Computed values

At the HSE level, UCuAs2 (P4/nmm) (+1% biaxial strain in the (001) plane) shows a net magnetization of 0.54 μB per atom. Measurements on unstrained UCuAs2 (P4/nmm) find a saturation moment per atom of 0.3175 μB (single crystal, magnetisation). According to r2SCAN+SOC, FePd2Ni (P2/m) has a net magnetization of 1.14 μB per atom. At the r2SCAN+rVV10 level, ordered VSe1.5Te0.5 (R3m) (at the lattice parameters of Mo2Se3Te) shows a net magnetization of 0.34 μB per atom. At the vdW-DF-cx level, Co1 Ir1 Lu2 (P4/mmm) shows a net magnetization of 0.09 μB per atom. According to mBEEF, Al1 Co2 Mn1 (P4/mmm) has a net magnetization of 1.05 μB per atom. In the lab, Al1 Co2 Mn1 (Fm-3m) shows a saturation moment per atom of 1.018 μB. At the HSE level, Co1 Cr1 Li2 O4 (C2/m) (+1.5% strain applied along the [001] axis) shows a net magnetization of 0.00 μB per atom. At the v2-sregTM level, Co2 Cr1 Te4 (C2/m) shows a net magnetization of 0.59 μB per atom. According to LDA, Cr2 O8 Sr3 (R-3m) (+1.5% strain applied along the [0001] axis) has a net magnetization of 0.15 μB per atom. When unstrained Cr2 O8 Sr3 (monoclinic, orbitally ordered, C2/c) is measured, the saturation moment per atom is 0.1515 μB (single crystal, in a saturating field, 1.5 K, pulsed high-field magnetisation). According to TASK, Fe2Ga3 (P-3m1) has a net magnetization of 0.92 μB per atom. At the GGA-PBEsol level, Cr1 Ir3 (P63/mmc) (+0.75% strain applied along the [0001] axis) shows a net magnetization of 0.12 μB per atom. According to r²SCAN, PbFe2Cl6 (P-31m) (on the lattice of PbMn2Cl6) has a net magnetization of 0.89 μB per atom. At the optB88-vdW level, Au6 Pd1 V1 (C2/m) shows a net magnetization of 0.34 μB per atom. According to BEEF-vdW, NaAc2FeO6 (Fm-3m) (remark: not the ground state) has a net magnetization of 0.30 μB per atom. According to HISS, Cd1 Fe5 (Cmmm) (at the lattice parameters of Fe5Zn) (remark: doubtful: it relaxed to a cell whose proportions differ from the given one's by over 8%) has a net magnetization of 2.50 μB per atom. According to r²SCAN, Nb1 Ni7 (Fm-3m) has a net magnetization of 0.27 μB per atom. At the HSE level, Rb2MnBr4 (I4/mmm) (remark: not the ground state) shows a net magnetization of 0.71 μB per atom.